When TaMoN2 (#187) is calculated with DFT-PBE, the density is 11.94 g/cm³, the average nearest-neighbor distance is 2.214 Å, the unit-cell edge length a is 2.920 Å, the lattice constant c is 5.743 Å and the ⟨d⟩ from the Mo site to its 6 NNs is 2.213 Å.
We ran DFT-PBEsol on Ta2Mo (Fmmm) and found that its density is 15.07 g/cm³, its average nearest-neighbor distance is 2.711 Å, its unit-cell edge length a is 3.211 Å, its lattice parameter b is 4.675 Å, its lattice constant c is 13.44 Å and its ⟨d⟩ from the Ta site to its 8 NNs is 2.807 Å.
When Pb2FeNbO6 (#225) (magnetic moments reversed on every other (001) plane) is calculated with DFT-PBEsol, the density is 9.253 g/cm³ and the average nearest-neighbor distance is 2.085 Å. Experimentally, PbNb0.5Fe0.5O3 (alloy, rhombohedral perovskite, R3m) has a density of 8.47 g/cm³ (ceramic, 298 K, X-ray density, X-ray diffraction).
We ran DFT (r2SCAN) on Al2Pd3 (#69) and found that its density is 8.656 g/cm³, its average nearest-neighbor distance is 2.560 Å, its unit-cell edge length a is 4.306 Å, its lattice parameter b is 4.310 Å, its lattice constant c is 15.43 Å and its ⟨d⟩ from the Al site to its 12 NNs is 2.749 Å.
When SiSn (P63mc) is calculated with DFT-PBE, the density is 4.369 g/cm³, the average nearest-neighbor distance is 2.623 Å, the unit-cell edge length a is 4.277 Å, the lattice constant c is 7.045 Å and the shortest distance between tin and a neighbouring atom is 2.623 Å.
We ran DFT-PBEsol on ordered Mg0.5Hg0.5Te (#156) and found that its density is 5.872 g/cm³, its average nearest-neighbor distance is 2.798 Å, its unit-cell edge length a is 4.587 Å, its lattice constant c is 7.452 Å and its ⟨d⟩ from the Te site to its 4 NNs is 2.804 Å.
We ran DFT-PBE on InTaO4 (indium orthotantalate) (#36) and found that its density is 7.404 g/cm³, its average nearest-neighbor distance is 1.977 Å, its unit-cell edge length a is 3.656 Å, its lattice parameter b is 16.66 Å, its lattice constant c is 5.299 Å and its ⟨d⟩ from the In site to its 6 NNs is 2.287 Å.
When SrZn2Sb2 (#164) is calculated with DFT-PBE, the density is 5.528 g/cm³, the average nearest-neighbor distance is 2.855 Å, the unit-cell edge length a is 4.552 Å, the lattice constant c is 7.733 Å and the ⟨d⟩ from the Zn site to its 4 NNs is 2.752 Å. As measured, SrZn2Sb2 (P-3m1) has a = 4.503, c = 7.721 Å (polycrystal).
We ran DFT-PBEsol on BaIn (Pm-3m) and found that its density is 5.673 g/cm³, its average nearest-neighbor distance is 3.633 Å, its unit-cell edge length a is 4.195 Å and its ⟨d⟩ from the Ba site to its 8 NNs is 3.633 Å.
When CoRu (#156) is calculated with DFT-PBEsol, the density is 11.05 g/cm³, the average nearest-neighbor distance is 2.513 Å, the unit-cell edge length a is 2.592 Å, the lattice constant c is 12.40 Å and the ⟨d⟩ from the Ru site to its 12 NNs is 2.589 Å.
When TaW (Pm-3m) is calculated with DFT-PBE, the density is 17.74 g/cm³ and the average nearest-neighbor distance is 2.809 Å.
We ran DFT (r2SCAN) on Cd2ZnO3 (#44) and found that its density is 6.404 g/cm³, its average nearest-neighbor distance is 2.045 Å, its unit-cell edge length a is 3.421 Å, its lattice parameter b is 10.41 Å, its lattice constant c is 4.923 Å and its ⟨d⟩ from the O site to its 4 NNs is 2.123 Å.
We ran r2SCAN+D3(BJ) on NaGaSeTe (#160) and found that its density is 4.092 g/cm³, its average nearest-neighbor distance is 2.731 Å, its unit-cell edge length a is 4.272 Å, its lattice constant c is 23.05 Å and its ⟨d⟩ from the Na site to its 4 NNs is 2.869 Å.
We ran DFT-PBEsol on delafossite copper(I) gallium oxide and found that its density is 6.271 g/cm³, its average nearest-neighbor distance is 1.882 Å, its unit-cell edge length a is 2.974 Å, its lattice constant c is 17.14 Å and its ⟨d⟩ from the Ga site to its 4 NNs is 1.993 Å. Experiment gives it a density of 6.034 g/cm³ (X-ray) and a = 2.98, c = 17.1 Å (delafossite).
When NbMoS4 (#187) is calculated with rVV10, the density is 4.550 g/cm³, the average nearest-neighbor distance is 2.470 Å, the unit-cell edge length a is 3.295 Å, the lattice constant c is 12.31 Å and the ⟨d⟩ from the Mo site to its 6 NNs is 2.453 Å.
We ran PBE+D3(BJ) on Ga2Se3 (R-3m) and found that its density is 5.909 g/cm³, its average nearest-neighbor distance is 2.551 Å, its unit-cell edge length a is 3.730 Å, its lattice constant c is 26.33 Å and its ⟨d⟩ from the Ga site to its 6 NNs is 2.636 Å.
When IrSi (Pm-3m) is calculated with DFT-PBEsol, the density is 13.88 g/cm³, the average nearest-neighbor distance is 2.577 Å, the unit-cell edge length a is 2.976 Å and the ⟨d⟩ from the Ir site to its 8 NNs is 2.577 Å. Measurements on IrSi (MnP type, Pnma) find a density of 13.067 g/cm³ (X-ray density).
When cubic perovskite barium metagermanate is calculated with DFT-PBE, the density is 6.783 g/cm³, the average nearest-neighbor distance is 2.156 Å, the unit-cell edge length a is 3.982 Å and the ⟨d⟩ from the Ge site to its 6 NNs is 1.991 Å. In experiments on BaGeO3 (hexagonal), the density is 4.73 g/cm³.
We ran PBE+D3(BJ) on ScVO2Se2 (#187) and found that its density is 5.385 g/cm³, its average nearest-neighbor distance is 2.364 Å, its unit-cell edge length a is 2.919 Å, its lattice constant c is 11.95 Å and its ⟨d⟩ from the Sc site to its 12 NNs is 2.813 Å.
When Sb3AsS3 (#160) is calculated with DFT-PBEsol, the density is 4.594 g/cm³, the average nearest-neighbor distance is 2.335 Å, the unit-cell edge length a is 10.23 Å, the lattice constant c is 6.418 Å and the ⟨d⟩ from the Sb site to its 3 NNs is 2.750 Å.
When ordered AlP0.5As0.5 (#160) is calculated with DFT-PBE, the density is 2.997 g/cm³, the average nearest-neighbor distance is 2.410 Å, the unit-cell edge length a is 3.971 Å, the lattice constant c is 19.46 Å and the ⟨d⟩ from the Al site to its 4 NNs is 2.432 Å.
When MgGeO3 (magnesium metagermanate) (#99) is calculated with PBE+D3(BJ), the density is 4.221 g/cm³, the average nearest-neighbor distance is 1.866 Å, the unit-cell edge length a is 3.493 Å, the lattice constant c is 4.672 Å and the ⟨d⟩ from the Ge site to its 5 NNs is 1.854 Å. When MgGeO3 (ilmenite, R-3) is measured, the density is 4.97 g/cm³.
We ran rev-vdW-DF2 on GaScB2N4 (#156) and found that its density is 4.336 g/cm³, its average nearest-neighbor distance is 1.748 Å, its unit-cell edge length a is 2.859 Å, its lattice constant c is 10.41 Å and its ⟨d⟩ from the Sc site to its 4 NNs is 2.082 Å.
We ran DFT (r2SCAN) on Zr10AlIn6Sn (#162) and found that its density is 7.259 g/cm³, its average nearest-neighbor distance is 2.907 Å, its unit-cell edge length a is 8.809 Å, its lattice constant c is 5.947 Å and its ⟨d⟩ from the In site to its 13 NNs is 3.262 Å.
We ran DFT (r2SCAN) on zinc-blende SiGe (F-43m) (at 2 GPa) and found that its density is 4.016 g/cm³, its average nearest-neighbor distance is 2.382 Å and its shortest distance between silicon and a neighbouring atom is 2.382 Å.
When Cd2Zn2S3Se (#156) is calculated with DFT-PBE, the density is 4.598 g/cm³, the average nearest-neighbor distance is 2.461 Å, the unit-cell edge length a is 4.066 Å, the lattice constant c is 13.39 Å and the ⟨d⟩ from the Cd site to its 4 NNs is 2.542 Å.
When CoMg2 (#164) is calculated with DFT-PBE, the density is 3.469 g/cm³, the average nearest-neighbor distance is 2.654 Å, the unit-cell edge length a is 2.951 Å, the lattice constant c is 6.829 Å and the ⟨d⟩ from the Mg site to its 3 NNs is 2.654 Å.
When GaB2Sb3 (#9) is calculated with DFT-PBEsol, the density is 6.029 g/cm³, the average nearest-neighbor distance is 2.329 Å, the unit-cell edge length a is 6.754 Å, the lattice parameter b is 11.74 Å, the lattice constant c is 6.705 Å and the β angle of the conventional unit cell is 108.9 °.
We ran DFT (LDA) on MnTa2Fe (#123) and found that its density is 14.51 g/cm³, its average nearest-neighbor distance is 2.599 Å, its unit-cell edge length a is 3.008 Å, its lattice constant c is 5.980 Å and its ⟨d⟩ from the Mn site to its 12 NNs is 2.731 Å.
We ran DFT-PBE on ordered Hf0.5Ti0.5O2 (#115) and found that its density is 7.515 g/cm³, its average nearest-neighbor distance is 1.985 Å, its unit-cell edge length a is 3.501 Å, its lattice constant c is 5.234 Å and its ⟨d⟩ from the Ti site to its 4 NNs is 1.961 Å. Experiment gives Hf0.5Ti0.5O2 (Pbcn) a density of 7.21 g/cm³.
We ran DFT-PBE on Ba2InNbO6 (Amm2) and found that its density is 6.314 g/cm³, its average nearest-neighbor distance is 2.158 Å, its unit-cell edge length a is 8.426 Å, its lattice parameter b is 5.988 Å, its lattice constant c is 6.029 Å and its ⟨d⟩ from the Ba site to its 3 NNs is 2.848 Å.
When ordered Sc0.8In0.2N (#166) is calculated with DFT-PBE, the density is 5.117 g/cm³, the average nearest-neighbor distance is 2.268 Å, the unit-cell edge length a is 3.231 Å, the lattice constant c is 39.28 Å and the ⟨d⟩ from the In site to its 6 NNs is 2.328 Å.